Calculated properties

HgCl<sub>2</sub> (mercury dichloride) (Pnma) was studied in HSE06+D3, where its mean atomic volume equals 29.3 Å³/atom. In experiments on it, the volume is 27.37 Å³/atom (diffraction). Within r²SCAN, double perovskite barium manganese tungstate (remark: not the ground state) is found to have a mean atomic volume of 13.9 Å³/atom. Within SevenNet-0 (machine-learned potential), YZn<sub>2</sub>Ga<sub>2</sub> (P4/nmm) is found to have a K<sub>0</sub> of 74 GPa. stannite Cu2HgSnTe4 ((100) plane strained biaxially by +1.5%) was studied in optPBE-vdW, where its energy difference ΔE with respect to the unstrained lattice equals 1.918 meV/atom and its direction-averaged in-plane stress σ<sub>ip</sub> (positive for tension) equals 0.657 GPa. TaSe<sub>2</sub> (tantalum diselenide) (R3m) (at 6 GPa) was studied in optB88-vdW, where its mean atomic volume equals 20.7 Å³/atom. In the lab, TaSe2 (P63/mmc) at ambient pressure shows a volume of 21.67 Å³/atom (diffraction). Within PET-OMat-S (machine-learned potential), TaNbAu8Ag2 (P4/mmm) (-0.75% uniaxial strain along [001]) is found to have a mean atomic volume of 17.8 Å³/atom. Within r²SCAN, ZnGa<sub>2</sub>SeTe<sub>3</sub> (P1) (P1 order with 42% unlike pairs) is found to have an enthalpy of formation of -0.53 eV atom⁻¹. FeCu<sub>2</sub>Au (R-3m) (on the lattice of FePd2Au) was studied in optPBE-vdW, where its density of states N(E) averaged over approximately E<sub>F</sub> ± 0.2 eV equals 0.715 states/eV per atom, its Fermi velocity averaged over the Fermi surface equals 4.137 10⁵ m/s, its spin polarisation near the Fermi level equals -54.37 % and its largest atomic spin magnetic moment equals 2.864 μB. L10 TiRh was studied in r²SCAN, where its C<sub>13</sub> equals 172.7 GPa, its C<sub>33</sub> equals 276.8 GPa, its C<sub>44</sub> equals 48.85 GPa, its ν (Hill average) equals 0.381, its polycrystalline longitudinal sound velocity equals 5.704 km/s and its aggregate shear-wave velocity V<sub>S</sub> equals 2.503 km/s. Within HSE, Pd2NiSi4 (C2/m) (-1.6% uniaxial strain along [100]) is found to have a mean atomic volume of 14.6 Å³/atom. Within HSE12s, MgV<sub>5</sub>O<sub>12</sub> (C2) (-1% uniaxial strain along [100]) is found to have a computed band gap of 1.68 eV. Within HSE06+D3, SrBr<sub>2</sub> (strontium bromide) (R-3m) is found to have a C<sub>33</sub> of 9.77 GPa, a C<sub>44</sub> of 3.51 GPa and a ν (Hill average) of 0.281. Within HSE, CaBi2ZrO6 (R3) (at 8 GPa) is found to have a strong-absorption onset (α = 10 μm⁻¹) of 4.423 eV, a R at 589 nm of 14.75 %, a n(589 nm) of 2.247, an extinction coefficient at 589 nm of 0.000, a n(193 nm) of 2.899 and an extinction coefficient at 193 nm of 1.067. Hf<sub>2</sub>RuPdP<sub>2</sub> (I-42d) was studied in PET-MAD-S 1.6 (machine-learned potential), where its K<sub>0</sub> equals 175 GPa. GaAl<sub>2</sub>As<sub>3</sub> (P3m1) (+3.6% biaxial strain in the (0001) plane) was studied in GGA-PBEsol, where its CBM effective mass equals 0.06 m0. NaCl-type mercury oxide (at 12 GPa) was studied in MS2, where its density of states N(E) averaged over approximately E<sub>F</sub> ± 0.2 eV equals 0.357 states/eV per atom and its Fermi velocity averaged over the Fermi surface equals 3.394 10⁵ m/s.